DFT results

compound  space group  theory  remark  result  experimental value
zinc-blende AlAs  F-43m  Boltzmann equation in the hybrid HSE06  -  κL,max/κL,min at 300 K (HSE06, BTE) 1.00; min. principal κL (300 K, BTE, HSE06) 98.08 W m-1 K-1; average frequency-normalised phonon broadening at 300 K at the HSE06 level 0.2 %; orientationally averaged κph at T = 300 K from the BTE with HSE06 force constants 98.08 W m-1 K-1  thermal conductivity 0.9 W/(cm K) (300 K, lattice part)
trigonal MoTeSe  No. 164  r2SCAN+D4  -  lattice thermal conductivity κa at 300 K from r2SCAN BTE calculations 31.88 W m-1 K-1; phonon thermal conductivity along b at 300 K from r²SCAN Boltzmann transport calculations 31.88 W m-1 K-1; κL along c at 300 K (r2SCAN-BTE) 1.48 W m-1 K-1; four-phonon scattering fraction for heat-carrying modes at 300 K from the Boltzmann transport equation with r2SCAN 2.0 %; cutoff MFP giving half of the total lattice thermal conductivity at 300 K by the BTE with the r2SCAN meta-GGA 111.1 nm; average lattice thermal conductivity κL at 300 K without isotope scattering (Boltzmann transport equation, r2SCAN) 23.36 W m-1 K-1  -
orthorhombic NaAlF4  No. 63  r2SCAN+rVV10  -  atomic volume 11.6 Å3/atom  volume 11.84 Å³/atom (diffraction)
Ra2Mn2Bi2O  P63/mmc  r2SCAN+rVV10  -  density ρ 7.88 g/cm^3; energy relative to competing phases -32 meV per atom; energy of cohesion 3.78 eV per atom  -
2H-CdI2  P-3m1  r2SCAN+rVV10  -  density ρ 5.65 g/cm^3; energy relative to competing phases -80 meV per atom; energy of cohesion 2.12 eV per atom  density 5.67 g/cm³ (α (C6)), cohesive energy 126 kcal/mol (CdI2 type)
NaV3O7  C2  r2SCAN+U  -  calculated bandgap 0.94 eV  -
rhombohedral DyLu2Co9  No. 166  PBEsol  -  atomic volume 13.5 Å3/atom  -
alpha-cristobalite SiO2  -  evGW0  -  calculated bandgap 9.99 eV  SiO2 (phase not stated): band gap 9.0 eV (indirect)
monoclinic Y2Pd2Al  No. 15  r²SCAN  -  ħω_p (r²SCAN) 3.07 eV; electrical resistivity of a square nanowire 8 nm wide at 300 K (r2SCAN) 51.9 μΩ cm; electrical resistivity due to phonon scattering at 77 K, calculated with Ziman's formula and the r2SCAN functional 9.43 μΩ cm; electron transport lifetime τtr at 300 K (Drude model, r2SCAN) 10.0 fs; temperature coefficient of resistivity (TCR) due to electron-phonon scattering at 300 K 0.354 % per K; ρ_max/ρ_min over crystal directions in r2SCAN 2.23  -
1T-RhTe2  No. 164  rev-vdW-DF2  -  calculated bandgap 0.00 eV  RhTe2 (Pa-3): band gap 0 eV (a metal, no gap)
Nd2NiMnO6 double perovskite  -  r2SCAN+U  4f moments left out  net spin moment 0.50 μB per atom  -
CuPt-ordered Ga0.5Al0.5As  -  HSE06 with spin-orbit coupling  -  proportion of conduction band edge spin polarization along one axis, HSE06 hybrid functional 50 %; conduction-band-edge spin splitting calculated with HSE06 0.000 meV; HSE06 band gap including spin-orbit coupling 1.67 eV; VBM spin splitting (HSE06) 0.000 meV; spin-orbit split-off energy ΔSO (HSE06) 0.344 eV; linear spin-splitting coefficient at the valence band maximum (HSE06) 0.0049 eV Å  -
beta-TeO3  -  r²SCAN  -  shear modulus 116 GPa; modulus of elasticity 259 GPa  -
monoclinic Li2Ga7  No. 8  DD-r2SCANH with spin-orbit coupling  -  excess of the smallest direct bandgap over the fundamental bandgap at the DD-r2SCANH level 0.50 eV  -
tetragonal CuInGeSe4  No. 82  r2SCAN, of the electrons alone, at long wavelengths  -  birefringence 0.051; refractive index (RI) 2.912  -
hexagonal Y4AlN3  No. 194  r2SCAN, from the Fermi surface  -  direction-averaged plasma frequency 3.46 eV  -